w-boron nitride (-4.5% uniaxial strain along [11-20], other dimensions held) was studied in HSE, where its theoretical min. direct gap equals 9.551 eV. As measured, BN (hexagonal (h-BN), P63/mmc) has a smallest direct gap of 6.4 eV (film, 300 K, photocurrent spectroscopy). SnPtS2Se2 (C2/m) was studied in LDA (remark: doubtful: the gap is so narrow that the bands may be inverted), where its harmonic mean of the directional hole effective masses equals 0.384 mₑ.